Computed values

PET-OMAD-S (machine-learned potential) run on Zr4PN3 in Pm-3m finished: shear modulus (Hill average) = 104.5 GPa, Young's modulus (Hill average) = 267.7 GPa, highest zone-centre vibration of the computed cell = 550.4 cm⁻¹, energy of mixing from ZrP and ZrN in the Fm-3m structure = 295.4 meV/atom, Poisson's ratio (Hill average) = 0.281, longitudinal speed of sound in a polycrystal = 7.132 km/s
PBEsol run on Ca2AgZn in P4/mmm finished: lowest optical phonon at the zone centre (negative if imaginary) = 39.46 cm⁻¹, resistivity from phonons at 300 K (in the basal plane) = 14.16 μΩ cm, resistivity from phonons at 300 K (along c) = 14.31 μΩ cm, electron-phonon coupling constant λ = 0.400, electrons' mean free path at 300 K = 7.500 nm
LDA run on TaV2C3 in P4/nmm finished: density of states within about 0.4 eV of the Fermi level = 0.519 states/eV per atom
r2SCAN run on B1 InN, -1.6% equibiaxial strain in (110) finished: calculated smallest direct gap = 1.321 eV; vs expt.: unstrained InN (wurtzite, P63mc): band gap 0.7 eV (298 K, approximate)
PBEsol run on ZrAuZn2 in Fm-3m, on the lattice of TiAuZn2 finished: density of states within about 0.2 eV of the Fermi level = 0.473 states/eV per atom, mean Fermi velocity = 4.579 10⁵ m/s, Drude plasma energy (mean over directions) = 4.670 eV, resistivity times mean free path, ρλ (mean over directions) = 12.08 10⁻¹⁶ Ω m²
r2SCAN run on Ti2PdN in R3m finished: resistivity times mean free path, ρλ (in the basal plane) = 10.69 10⁻¹⁶ Ω m², resistivity times mean free path, ρλ (along c) = 30.49 10⁻¹⁶ Ω m²
HSE06 run on RbCs2P in Fm-3m finished: calculated band gap = 1.07 eV
r2SCAN+D3(BJ) run on AlTe in R3m, P = 8 GPa finished: lowest optical phonon at the zone centre (negative if imaginary) = 55.55 cm⁻¹, mean lattice thermal conductivity at 300 K = 11.10 W/(m K), lattice thermal conductivity along the c axis at 300 K = 8.912 W/(m K), mean lattice thermal conductivity at 300 K with a single isotope of each element = 11.68 W/(m K)
HSE06 run on B19 TiPd in Pmma, +1.2% equibiaxial strain in (100) finished: density of states within about 0.2 eV of the Fermi level = 0.748 states/eV per atom, mean Fermi velocity = 3.800 10⁵ m/s, energy relative to the unstrained cell = 3.395 meV/atom, mean in-plane stress, positive in tension = 2.796 GPa
r2SCAN run on Ga7NSb6 in R3m finished: calculated band gap = 0.00 eV
PBEsol run on Sc2AgP2O in C2/m (remark: without LO-TO splitting) finished: highest zone-center phonon frequency = 499 cm-1
SevenNet-l3i5 (machine-learned potential) run on Pd4S in P-421c, +2% uniaxial strain along [110], other dimensions held (remark: without LO-TO splitting) finished: highest zone-center phonon frequency = 257 cm-1
WC run on SrCaGe2Se4 in P2/m, +2.4% biaxial (001) strain at constant perpendicular cell length finished: calculated band gap = 1.23 eV
HSE06 run on Cu2InAlS4 in I-4 finished: volume = 20.1 Å³/atom
HSE06 run on Sc3Pt2Al in Immm, -2% equibiaxial strain in (001) finished: density of states within about 0.2 eV of the Fermi level = 0.453 states/eV per atom, energy relative to the unstrained cell = 8.604 meV/atom, mean in-plane stress, positive in tension = -3.799 GPa
PBEsol+D3(BJ)+SOC run on Be2STe in I-42d finished: hole mass (harmonic mean over directions) = 0.477 m_e
r2SCAN+D3(BJ) run on ordered InSe2.5S0.5 in P1, +1% [001] uniaxial strain finished: longest distance from In to its first shell of neighbours = 2.658 Å, mean transverse strain = -0.242 %
HSE06 run on La2Rh3Ge in R-3m finished: bulk modulus = 128 GPa
LDA run on MgPbSn2Te4 in P2/m finished: calculated band gap = 0.00 eV
PBEsol run on Ti2W in I4/mmm, +3% biaxial strain in the (001) plane finished: lowest optical phonon at the zone centre (negative if imaginary) = 165.8 cm⁻¹
r2SCAN run on CsRbLi4F6 in Cmmm finished: static dielectric constant = 9.3
PBEsol run on Sb3As in R-3m (remark: without LO-TO splitting) finished: highest zone-center phonon frequency = 167 cm-1
HSE06 run on face-centered cubic Pt, +2.25% biaxial (111) strain at constant perpendicular cell length finished: calculated band gap = 0.00 eV; vs expt.: unstrained Pt (Fm-3m): band gap 0 eV (a metal, no gap)
r2SCAN run on GaAs2 in Pa-3 (remark: without LO-TO splitting) finished: highest zone-center phonon frequency = 271 cm-1
PBEsol on HSE06 bands + SOC run on Mg3ZnO4 in R-3m, -1.5% uniaxial strain along [0001] finished: electron mobility at 300 K (mean over directions) = 198.6 cm²/(V s), electron mobility at 300 K (along the stress) = 203.0 cm²/(V s), electron mobility at 300 K (across the stress, on average) = 196.4 cm²/(V s)
evGW@r2SCAN run on InGa3N4 in R3m, +2.25% shear strain between [1-100] and [11-20] finished: calculated band gap = 1.77 eV; vs expt.: InGa3N4 (alloy, P63mc): band gap 2.55 eV (film, 105 nm, 295 K, optical transmission)
r2SCAN run on ZrTi2VGe2 in P4mm finished: resistivity times mean free path, ρλ (along c) = 20.29 10⁻¹⁶ Ω m²
BEEF-vdW run on Ta2Pd in I4/mmm finished: formation energy = -0.19 eV/atom
HISS run on Y2ZnNi3 in R-3m finished: volume = 16.1 Å³/atom
r2SCAN+rVV10 run on AgCuCdGeSe2S2 in C2 finished: volume = 22.6 Å³/atom
HSE06 run on V2CuGa in P4/mmm finished: density of states within about 0.2 eV of the Fermi level = 0.611 states/eV per atom, mean Fermi velocity = 4.764 10⁵ m/s, shear modulus (Hill average) = 61.43 GPa, Young's modulus (Hill average) = 165.0 GPa, elastic constant C11 = 205.1 GPa, elastic constant C12 = 185.4 GPa
HSE06 run on Pd7Co in Fm-3m finished: formation energy = -0.21 eV/atom